First-principles data

Q: What does HSE06@PBE give for Cd5HgS2Se4 [P3m1] (+2.4% biaxial strain in the (0001) plane, other dimensions held)?
A: The calculated minimum direct band gap is 0.972 eV.

Task: estimate the DFT-PBEsol result for CdS [P63mc] (on the lattice of CdSe).
Answer: electron effective mass 0.10 mₑ
Experimentally, unstrained CdS (P63mc) has an electron mass of 0.21 m_e (average weighted mass).

Task: estimate the SevenNet-0 (machine-learned potential) result for CuCl2 [P4/mmm] (remark: doubtful: it includes the strain energy of another functional's geometry).
Answer: ΔE relative to P21/c 108.5 meV/atom

Q: What does DFT (r2SCAN) give for Pt5Pd2NiSi8 [Pm] (-1.2% uniaxial strain along [010])?
A: The DOS within ~0.4 eV of E_F is 0.266 states/eV per atom.

Task: estimate the MACE-MPA-0 (machine-learned potential) result for Ta2HfNbV2C4 [Pm].
Answer: V/N 12.3 Å³/atom

Q: What does DFT-PBEsol give for Pb2SnTiO6 [P4/mmm]?
A: The mass density is 8.785 g/cm3, the mean nearest-neighbour (NN) spacing is 2.139 Å, the lattice parameter along the a axis is 5.645 Å, the lattice parameter c is 4.016 Å and the avg. NN distance at the Sn site (6 neighbors) is 2.034 Å.

Q: What does DFT (LDA) give for MgY2Te4 [P-6m2]?
A: The V/N is 38.1 Å³/atom.

Q: What does optB88-vdW give for InLiH2F2 [R3m] (at 8 GPa)?
A: The electron effective mass is 0.49 mₑ.

Task: estimate the DFT-PBEsol result for IrCo2 [P-3m1] (remark: not the ground state).
Answer: DOS within ~0.2 eV of E_F 1.322 states/eV per atom, mean Fermi velocity ⟨v_F⟩ 3.160 10⁵ m/s, spin polarization near the Fermi level -17.58 % and largest local magnetic moment (spin contribution) 1.620 μ_B

Q: What does GLLB-SC give for MgCdZn2S4 [Pm] (-1.5% biaxial strain in the (001) plane)?
A: The calculated band-gap energy is 3.46 eV.

Q: What does DFT-PBE give for α-rhombohedral B (remark: doubtful)?
A: The electron effective mass is 0.81 mₑ.
In experiments on B (β-rhombohedral, R-3m), the electron mass is 4.5 m_e.

Q: What does HSE03 give for ordered In0.25Ga0.75N [P3m1]?
A: The calculated minimum direct band gap is 1.176 eV.
Measurements on In0.25Ga0.75N (alloy, P63mc) find a band gap of 2.55 eV (film, 105 nm, 295 K, optical transmission).

Q: What does DFT-PBEsol give for Si2N2O [Cmc21] (+2% biaxial strain in the (001) plane)?
A: The V/N is 12.4 Å³/atom.
Experimentally, unstrained Si2N2O (Cmc21) has a volume of 11.70 Å³/atom (diffraction).

Task: estimate the DFT-PBE result for AlGa4PAs4 [Cm].
Answer: directionally averaged hole effective mass (harmonic mean) 0.114 mₑ

Task: estimate the r²SCAN+rVV10 result for ordered Ta0.5Nb0.5P [P-6m2] (at 16 GPa) (remark: without LO-TO splitting).
Answer: highest Γ-point phonon frequency 444 cm^-1

Task: estimate the PET-OMat-S (machine-learned potential) result for Ba3C [P63/mcm] (+0.5% biaxial strain in the (0001) plane).
Answer: V/N 48.0 Å³/atom

Task: estimate the MACE-MPA-0 (machine-learned potential) result for TaC [Fm-3m] (on the lattice of VC) (remark: without LO-TO splitting).
Answer: highest Γ-point phonon frequency 744 cm^-1

Q: What does DFT-PBE give for K4ZnBiAs [R3m] (-1% biaxial strain in the (10-10) plane)?
A: The lowest zone-center optical phonon frequency (negative if imaginary) is 23.94 cm^-1.

Task: estimate the DFT (r2SCAN) result for β-Si3N4.
Answer: average high-frequency dielectric constant 4.019
When it is measured, the electronic permittivity is 4.

Task: estimate the DFT (r2SCAN) result for Ta3Si [P42/n].
Answer: formation enthalpy -0.48 eV/atom
In the lab, it shows a formation enthalpy of -36.9 kcal/mol (298 K).

Task: estimate the rSCAN result for TaNb3N4 [P-6m2] (+1% biaxial strain in the (10-10) plane).
Answer: calculated band-gap energy 0.00 eV

Task: estimate the DFT-PBE result for CaGaSiH [P3m1] (on the lattice of CaGaGeH) (remark: doubtful: the gap is so narrow that the bands may be inverted).
Answer: electron effective mass 0.26 mₑ

Task: estimate the PET-OMAD-S (machine-learned potential) result for Ca6AuAl [C2/m].
Answer: lowest zone-center optical phonon frequency (negative if imaginary) -35.57 cm^-1

Task: estimate the PET-MAD-S 1.6 (machine-learned potential) result for Ta3WC4 [P-1] (C2/m order with 42% unlike pairs).
Answer: V/N 10.9 Å³/atom

Q: What does SevenNet-l3i5 (machine-learned potential) give for ZrW2HfSi4 [Pm] (remark: doubtful: it relaxed to a cell whose proportions differ from the given one's by over 8%)?
A: The bulk elastic modulus is 200 GPa.

Task: estimate the HSE06@PBE result for γ-Ca2SiO4 (-3% biaxial strain in the (001) plane).
Answer: calculated band-gap energy 6.14 eV

Q: What does DFT-PBEsol give for WRu2Co [P4/mmm]?
A: The DOS within ~0.2 eV of E_F is 0.827 states/eV per atom and the mean Fermi velocity ⟨v_F⟩ is 3.994 10⁵ m/s.

Q: What does PET-OMat-S (machine-learned potential) give for TlGaSeTe [Fmmm]?
A: The V/N is 30.3 Å³/atom.

Task: estimate the DFT (r2SCAN) result for PbBiFeTiO6 [Imm2] (+1% biaxial strain in the (001) plane).
Answer: directionally averaged hole effective mass (harmonic mean) 0.554 mₑ, largest local magnetic moment (spin contribution) 4.026 μ_B, E_strain 1.339 meV/atom and average in-plane stress (tensile positive) 1.615 GPa

Task: estimate the DFT-PBE result for ordered AlP0.5As0.5 [Pm] (remark: doubtful: it includes the strain energy of another functional's geometry).
Answer: total-energy difference E − E(ordered Cm) 2.310 meV/atom

Q: What does DFT (r2SCAN) give for indite (FeIn2S4) (+3.6% uniaxial strain along [001])?
A: The magnetization M is 0.57 μB per atom.

Task: estimate the DFT-PBEsol result for FeTeS [Pmn21] (remark: without LO-TO splitting).
Answer: highest Γ-point phonon frequency 362 cm^-1